When MgAgZn2S4 (Ama2) is calculated with r2SCAN+SOC, the DOS within ~0.4 eV of E_F is 0.383 states/eV per atom.
When Ca8Zn6CdGa intermetallic (Cmmm) is calculated with r2SCAN, the DOS within ~0.4 eV of E_F is 0.601 states/eV per atom.
We ran HSE06+D3 on the osmium oxide OsO4 (I-42m) and found that its computed smallest valence-to-conduction band gap at the same k-point is 4.771 eV, its Hill-averaged shear modulus G_H is 4.76 GPa, its VRH Young's modulus is 11.82 GPa, its elastic constant C11 is 14.05 GPa, its elastic constant C12 is 0.80 GPa and its elastic constant C13 is 6.69 GPa.
When PbNiBiF (P4/nmm) (+1.5% uniaxial strain along [001]) is calculated with PBEsol, the reflectivity at 589 nm is 49.37 %, the n at 589 nm is 2.803, the extinction coefficient k at 589 nm is 2.772, the n at 193 nm is 0.989 and the extinction coefficient k at 193 nm is 1.865.
When C7H3F2N (P21/m) (external pressure of 3 GPa) is calculated with r2SCAN+D3(BJ), the volume is 10 Å3/atom. Experiment gives C7H3F2N (P21/m) at ambient pressure a volume of 11.80 Å³/atom (172 K, diffraction).
When BaSrAu3 intermetallic (Amm2) (external pressure of 6 GPa) is calculated with SOGGA, the volume is 25 Å3/atom.
When F5GeK2NaO (I4mm) (+1.5% equibiaxial strain in (110)) is calculated with r2SCAN, the direction-averaged hole mass m_h (harmonic mean) is 2.753 m0, the ΔE vs. the undeformed cell is 1.338 meV per atom and the half-trace of the in-plane stress tensor (compression negative) is 1.384 GPa.
When H6N4NiO4 (C2/m) (external pressure of 6 GPa) is calculated with GAM (remark: doubtful), the direction-averaged hole mass m_h (harmonic mean) is 7.367 m0.
We ran PBEsol on the barium cobalt germanide BaCo2Ge (P63/mmc) and found that its volume is 21 Å3/atom.
When the platinum cobalt oxide PtCoO2 (R-3m) (-1% [1-100] uniaxial strain) is calculated with MACE-MPA-0 (machine-learned potential), the volume is 11 Å3/atom.
When MgBi2O6 (C2/m) is calculated with BEEF-vdW (remark: doubtful: the average over energy may be far from the value at the Fermi level itself, and can even change the other way), the DOS within ~0.2 eV of E_F is 0.304 states/eV per atom.
When MgVCo4Ga2 intermetallic (P4/mmm) is calculated with LAK (remark: doubtful: it includes the strain energy of another functional's geometry), the enthalpy of formation is -0.1 eV/atom.
We ran HISS on hcp Co (-0.8% [1-100] uniaxial strain) and found that its net magnetization is 2.0 μB/atom. Experimentally, unstrained Co (P63/mmc) has a saturation moment per atom of 1.72 μB (extrapolated to 0 K).
When bct Sn (I4/mmm) is calculated with PBEsol, the elastic constant C13 is 54.18 GPa, the elastic constant C33 is 51.16 GPa, the elastic constant C44 is 23.46 GPa, the polycrystalline Poisson's ratio ν (Hill average) is 0.428, the polycrystalline longitudinal sound velocity is 2.895 km/s and the polycrystalline transverse sound velocity is 1.025 km/s. Experimentally, Sn (I41/amd) has a Poisson's ratio of 0.34 (298 K), a longitudinal speed of sound of 3.43 km/s and a transverse speed of sound of 1.67 km/s (polycrystal, 295 K).
When SbSiTe3 (Cm) is calculated with vdW-DF-cx, the DOS within ~0.4 eV of E_F is 0.412 states/eV per atom.
When CSe4Y5 (I4/m) is calculated with MACE-MPA-0 (machine-learned potential), the enthalpy of formation is -1.6 eV/atom.
When MgHf2Ni4Al intermetallic (P-3m1) (+1% equibiaxial strain in (10-10)) is calculated with r2SCAN, the DOS within ~0.2 eV of E_F is 0.590 states/eV per atom, the ΔE vs. the undeformed cell is 1.888 meV per atom and the half-trace of the in-plane stress tensor (compression negative) is 2.237 GPa.
We ran mBEEF on AsP3Pd2Sr (Imm2) (+1.6% equibiaxial strain in (010)) and found that its DOS within ~0.2 eV of E_F is 0.224 states/eV per atom, its ΔE vs. the undeformed cell is 5.142 meV per atom and its half-trace of the in-plane stress tensor (compression negative) is 2.465 GPa.
When the beryllium calcium telluride BeCaTe2 (I-42d) is calculated with PBEsol (remark: doubtful: it relaxed to a cell whose proportions differ from the given one's by over 8%), the direction-averaged hole mass m_h (harmonic mean) is 0.327 m0.
When the europium selenide EuSe2 (P4/nmm) is calculated with PBEsol, the net magnetization is 2.1 μB/atom. When EuSe2 (tetragonal, I4/mcm) is measured, the saturation moment per atom is 2.333 μB (single crystal, in a saturating field, 2 K, isothermal magnetisation).
We ran r2SCAN on Co2MnGa intermetallic (P4/mmm) (P4/mmm configuration, 67% heteroatomic pairs) and found that its volume is 12 Å3/atom.
When Y3Fe2B2N3 (I4/mmm) (spins ferromagnetic) is calculated with optB86b-vdW, the net magnetization is 0.2 μB/atom.
We ran SG4 on the magnesium cadmium mercury selenide Mg3Cd2HgSe6 (P3m1) and found that its elastic-constant Debye temperature T_D is 185.1 K.
When Au8In2PbSb4Sn (Cmmm) is calculated with AM05 (remark: doubtful: it includes the strain energy of another functional's geometry), the enthalpy of formation is -0.1 eV/atom.